{"compound": "ordered Mg₀.₅Zn₀.₅O", "space_group": "P3m1, #156", "method": "hybrid DFT (HSE06)", "calculated largest E_g near the Fermi energy [eV]": 3.239, "calculated highest occupied to lowest unoccupied eigenvalue gap [eV]": 3.239, "experiment": "Mg0.5Zn0.5O (alloy, P63mc): band gap = 4.5 eV (film)"}
{"compound": "ZnSnO3", "space_group": "R3c", "system": "Sb substituting for Zn, 1 in 8", "method": "DFT (PBE)", "calculated largest E_g near the Fermi energy [eV]": 0.664, "calculated highest occupied to lowest unoccupied eigenvalue gap [eV]": 0.000, "experiment": "undoped ZnSnO3 (R3c): band gap = 3.4 eV"}
{"compound": "SiO2", "space_group": "C2", "method": "DFT (PBE)", "calculated largest E_g near the Fermi energy [eV]": 5.639, "calculated highest occupied to lowest unoccupied eigenvalue gap [eV]": 5.639, "experiment": "SiO2 (phase not stated): band gap = 9.0 eV (indirect)"}
{"compound": "Sc2Ge2Te5", "space_group": "P-3m1", "method": "rVV10", "calculated largest E_g near the Fermi energy [eV]": 0.666, "calculated highest occupied to lowest unoccupied eigenvalue gap [eV]": 0.666}
{"compound": "Ge2Si", "space_group": "P3m1", "system": "Sb substituting for Si (site 3 of 4), 1 in 12", "method": "DFT (r2SCAN)", "calculated largest E_g near the Fermi energy [eV]": 0.650, "calculated highest occupied to lowest unoccupied eigenvalue gap [eV]": 0.000}
{"compound": "ordered Cd₀.₅Zn₀.₅S₀.₅Se₀.₅", "space_group": "P3m1, #156", "system": "In_Zn (site 3 of 3), 1 out of 9", "method": "hybrid DFT (HSE06)", "calculated largest E_g near the Fermi energy [eV]": 0.856, "calculated highest occupied to lowest unoccupied eigenvalue gap [eV]": 0.000, "experiment": "Cd0.5Zn0.5S0.5Se0.5 (wurtzite, P63mc): band gap = 2.45 eV (film, 300 K, optical transmission)"}
{"compound": "chalcopyrite lithium gallium ditelluride", "system": "Al_Ga, 1 out of 10", "method": "DFT (PBEsol)", "calculated largest E_g near the Fermi energy [eV]": 1.706, "calculated highest occupied to lowest unoccupied eigenvalue gap [eV]": 1.706, "experiment": "undoped LiGaTe2 (chalcopyrite, I-42d): band gap = 2.31 eV"}
{"compound": "ordered Ge₀.₁Si₀.₉", "space_group": "R3m, #160", "system": "neutral Si_Ge, 40-atom simulation cell", "method": "HSE06@PBE", "calculated largest E_g near the Fermi energy [eV]": 1.122, "calculated highest occupied to lowest unoccupied eigenvalue gap [eV]": 1.122}
{"compound": "Ti₂Ni₂AlSb", "space_group": "R3m, #160", "system": "neutral V_Ni (next to 3 Al, 1 Sb and 4 Ti), 24-atom simulation cell", "method": "B3LYP", "calculated largest E_g near the Fermi energy [eV]": 0.751, "calculated highest occupied to lowest unoccupied eigenvalue gap [eV]": 0.751}
{"compound": "rocksalt caesium fluoride", "space_group": "Fm3̄m, #225", "system": "neutral V_F, 32-atom simulation cell", "method": "PBE0", "calculated largest E_g near the Fermi energy [eV]": 5.922, "calculated highest occupied to lowest unoccupied eigenvalue gap [eV]": 1.484, "total spin magnetic moment of the cell [Bohr magnetons]": 1, "maximum local spin moment [Bohr magnetons]": 0.022, "experiment": "undoped CsF (Fm-3m): band gap = 9.9 eV"}
{"compound": "rhodochrosite (manganous carbonate)", "system": "Cu_Mn, 1 out of 8", "method": "hybrid DFT (HSE06)", "calculated largest E_g near the Fermi energy [eV]": 3.258, "calculated highest occupied to lowest unoccupied eigenvalue gap [eV]": 1.526, "total spin magnetic moment of the cell [Bohr magnetons]": 4, "maximum local spin moment [Bohr magnetons]": 4.608}
{"compound": "titanium orthosilicate (TiSiO₄)", "space_group": "F4̄3m, #216", "system": "F_O, 6.25% F-doped", "method": "vdW-DF2", "calculated largest E_g near the Fermi energy [eV]": 3.602, "calculated highest occupied to lowest unoccupied eigenvalue gap [eV]": 0.000}